Benchmark for Hg3ZrSe2Cl6 (P21/c)

Volume: calculated: HSE06+D3 26.51 Å³/atom; r²SCAN+rVV10 26.93 Å³/atom | measured: 27.17 Å³/atom (diffraction)